{"compound": "rubidium tribromoplumbate", "space_group": "R-3c, No. 167", "method": "mBEEF", "average volume per atom [Å^3/atom]": 39.9}
{"compound": "WTiSi2", "space_group": "Pmn2_1, No. 31", "system": "-1.2% biaxial strain in the (010) plane", "method": "PBEsol", "average volume per atom [Å^3/atom]": 14.1}
{"compound": "GaBr2I", "space_group": "C2/m, No. 12", "system": "at 4 GPa", "method": "r2SCAN+D3(BJ)", "average volume per atom [Å^3/atom]": 30.1}
{"compound": "Zn2GePbAs4", "space_group": "I-42m, No. 121", "method": "MACE-MPA-0 (machine-learned potential)", "average volume per atom [Å^3/atom]": 25.4}
{"compound": "L12-ordered Fe3Pt", "experiment": "volume = 12.97 Å³/atom (diffraction)", "method": "PBEsol", "average volume per atom [Å^3/atom]": 12.6}
{"compound": "In2TiF6", "space_group": "P-3m1, No. 164", "system": "+0.8% uniaxial strain along [1-100]", "method": "PET-MAD-S 1.6 (machine-learned potential)", "average volume per atom [Å^3/atom]": 16.0}
{"compound": "TaNb2WC4", "space_group": "R3m, No. 160", "system": "R3m order with 20% unlike pairs", "method": "PBEsol", "average volume per atom [Å^3/atom]": 10.8}
{"compound": "Hf2SnS4Se2", "space_group": "P3m1, No. 156", "system": "at 0.5 GPa", "method": "HSE06+D3", "average volume per atom [Å^3/atom]": 23.4}